Calculated properties

According to DFT-PBE, MoReP2 (P-3m1) has a mean atomic volume of 14.4 Å^3/atom. At the DFT-PBEsol level, the lanthanum ruthenium silicide LaRu2Si2 (I4/mmm) shows a mean atomic volume of 17.4 Å^3/atom. According to PET-OMAD-S (machine-learned potential), the potassium copper antimonide K2CuSb (Cmcm) (-1% (001) biaxial strain) has a mean atomic volume of 31.0 Å^3/atom. As measured, TaO2 (I41/a) at ambient pressure has a volume of 11.31 Å³/atom (diffraction). At the AM05 level, rutile TaO2 (under 6 GPa) shows a mean atomic volume of 11.4 Å^3/atom. At the DFT-PBEsol level, YB6 (Pm-3m) shows a mean atomic volume of 9.7 Å^3/atom. At the DFT-PBEsol level, LaYGa2O6 (I-42m) shows a mean atomic volume of 11.3 Å^3/atom. At the DFT-PBEsol level, Sr4ZrTi3O12 (Pmmm) (+1% biaxial strain in the (010) plane) shows a mean atomic volume of 12.6 Å^3/atom. Experimentally, InGaO3 (P63/mmc) has a volume of 11.42 Å³/atom (diffraction). According to MACE-MPA-0 (machine-learned potential), hexagonal InGaO3 (P63/mmc) has a mean atomic volume of 12.0 Å^3/atom. At the rigid-ion Morse (force field) level, ordered Zr0.75Ti0.25O2 (I-42m) (-1% (110) biaxial strain) shows a mean atomic volume of 11.1 Å^3/atom. When Y2O3 (Ia-3) is measured, the volume is 14.81 Å³/atom (diffraction). According to DFT-PBEsol, the yttrium oxide Y2O3 (R-3c) has a mean atomic volume of 14.3 Å^3/atom. At the DFT-PBE level, the tantalum tungsten silicide TaWSi4 (C2/m) shows a mean atomic volume of 14.2 Å^3/atom. According to MACE-MPA-0 (machine-learned potential), CuInSSe (Pmm2) (under uniaxial strain of -0.75% in the [100] direction) has a mean atomic volume of 23.5 Å^3/atom. In the lab, GaSe (P-6m2) shows a volume of 24.14 Å³/atom (diffraction). According to PET-OMAD-S+D3(BJ) (machine-learned potential), the gallium selenide GaSe (P-6m2) has a mean atomic volume of 22.9 Å^3/atom. According to MACE-MPA-0+D3(BJ) (machine-learned potential), CdZn2S2Se (P3m1) (-1.2% (0001) biaxial strain) has a mean atomic volume of 21.9 Å^3/atom. According to DFT-PBEsol, W3Mo5 (C2) (-2.4% biaxial strain in the (001) plane) has a mean atomic volume of 15.0 Å^3/atom. At the PET-MAD-S 1.6 (machine-learned potential) level, ordered Hf0.25Zr0.25Ti0.5N (Cm) (under uniaxial strain of +1.5% in the [010] direction) shows a mean atomic volume of 10.9 Å^3/atom. Experimentally, unstrained BP (F-43m) has a volume of 11.77 Å³/atom (diffraction). According to DFT-PBE, wurtzite BP (P63mc) (-1.5% uniaxial strain along [11-20]) has a mean atomic volume of 11.6 Å^3/atom. According to SevenNet-0 (machine-learned potential), rock-salt HfC (Fm-3m) (-0.5% biaxial strain in the (001) plane) has a mean atomic volume of 12.5 Å^3/atom. According to MACE-MPA-0 (machine-learned potential), the niobium vanadium oxide NbVO4 (Cmmm) (+2.25% (001) biaxial strain) (remark: not the ground state) has a mean atomic volume of 12.0 Å^3/atom. When Ag (P63/mmc) is measured, the volume is 17.81 Å³/atom (diffraction). According to EAM (force field), hcp Ag (P63/mmc) has a mean atomic volume of 17.2 Å^3/atom. When GeO2 (P42/mnm) is measured, the volume is 9.23 Å³/atom (diffraction). According to RPBE, alpha-cristobalite GeO2 has a mean atomic volume of 16.1 Å^3/atom. According to PET-OMAD-S (machine-learned potential), W3Ag intermetallic (P2/m) (+3% (010) biaxial strain) has a mean atomic volume of 16.4 Å^3/atom. According to PBE+D3(BJ), ScVSe2Te2 (P-6m2) (-1% biaxial strain in the (0001) plane) has a mean atomic volume of 22.7 Å^3/atom. According to DFT-PBEsol, Sr2TiGeO6 (Fm-3m) has a mean atomic volume of 11.4 Å^3/atom.